Computed values

- monoclinic W₂MoN₃ (space group #8), Mo-site vanadium, 1 in 6: DFT-PBE DOS within ~0.4 eV of EF 0.538 states/eV per atom
- MoGeSi (space group Pmn21), (100) surface, 8.4 Å film: DFT (LDA) specific surface energy 2.36 J/m²
- ilmenite-type lithium metaniobate: vdW-DF2 GH 30.18 GPa, aggregate Young's modulus Y (VRH) 80.34 GPa, C11 199.1 GPa, C12 89.32 GPa, C13 19.07 GPa, C33 114.8 GPa; vs expt.: LiNbO3 (R3c): shear modulus 68 GPa, Young's modulus 170 GPa
- alpha-cristobalite silicon(IV) oxide (space group #92), B_Si defect, 1 in 8: DFT-PBEsol substitution energy 4.05 eV
- SiC (space group P3m1), B substituting for C (site 3 of 5), 1 in 20: DFT-PBE lattice parameter a 3.106 Å, lattice constant c 12.77 Å, mean distance between the dopant and its 4 nearest neighbours 1.957 Å, relative change in mean atomic volume 1.089 %
- monoclinic Mg₃SeTe₂ (space group #12): DFT-PBEsol E_form -0.95 eV per atom
- wurtzite gallium monoarsenide(10-10) surface (space group #186), 14.1 Å film: HSE06@PBE EA 3.99 eV; vs expt.: GaAs (F-43m): electron affinity 4.07 eV (300 K)
- tetragonal Ti₂SnN₃Br (space group #123), V_N× defect (5-fold site), 28-atom cell: DFT-PBEsol mean outward NN displacement Δr around the defect -0.025 Å, maximum host-atom displacement Δr_max 0.763 Å
- Sb₂TeS₂, freestanding sheet: HSE06+D3(BJ) EA 4.25 eV
- tetragonal NaYBi(1 0 0) surface (space group #139), 9.6 Å film: DFT-PBEsol workfunction 3.32 eV
- monoclinic GeHfN₂O (space group #8): DFT-PBEsol CBM effective mass 0.49 m_0
- Hf2PS2Cl (space group Pm), sheet, 2 layers: HSE06@PBE (remark: doubtful) E_vac − E_VBM 5.79 eV
- hexagonal Ti₄CdAlC₂ (space group #187), Zn_Al defect, 1 in 4: MACE-MPA-0 (machine-learned potential) substitution energy 0.66 eV
- trigonal Ti₂NCl (space group #164): DFT-PBEsol elastic-constant Debye temperature TD 554.4 K
- As2Se3, neutral Se vacancy (site 2 of 3) in a sheet, 30-atom cell: DFT (LDA) theoretical largest spacing between adjacent energy levels near the Fermi level 0.295 eV, theoretical HOMO-LUMO gap 0.295 eV
- Cu2InScO4 (space group P-3m1), (11-20) surface, 4.9 Å film: DFT-PBEsol EA 3.86 eV
- Pb2TeS (space group C2/m): DFT-PBEsol lattice parameter a 7.558 Å, b 4.364 Å, lattice constant c 7.548 Å, density 8.125 g cm⁻³, ⟨dNN⟩ 3.034 Å, average nearest-neighbor distance around Te (CN = 6) 3.196 Å
- Au2InGa2 (space group P63/mmc): DFT (LDA) DOS within ~0.2 eV of EF 0.337 states/eV per atom
- O3-NaRhO₂, Hᵢ× defect, 28-atom cell: DFT-PBEsol total spin magnetic moment of the cell 1 μ_B, largest local spin magnetic moment μ_spin 0.559 μ_B
- orthorhombic AlGaH₆ (space group #74): PET-OMAD-S (machine-learned potential) cell volume per atom 12.1 Å^3/atom
- orthorhombic K₂AuP (space group #63): PET-MAD-S 1.6+D3(BJ) (machine-learned potential) cell volume per atom 26.9 Å^3/atom; vs expt.: volume 27.90 Å³/atom (diffraction)
- Ba6N2AsP (space group Fm-3m): DFT-r2SCAN (remark: doubtful: the gap is so narrow that the bands may be inverted) hole effective mass mh* harmonically averaged over directions 0.430 m_0
- rhombohedral HgZn₄Se₃Te₂(11-20) surface (space group #160), 6.2 Å film: DFT-PBEsol ⟨dNN⟩ 2.477 Å, slab thickness between the outermost nuclei 5.146 Å, smallest interatomic separation 2.381 Å
- 4H-SnS2 (space group P63mc), sheet, 4 layers: PBEsol+D3(BJ) (remark: doubtful) E_vac − E_VBM 6.59 eV; vs expt.: SnS2 (P-3m1): ionisation energy 6.44 eV (single crystal, 300 K, slight surface contamination, possible band bending, XPS)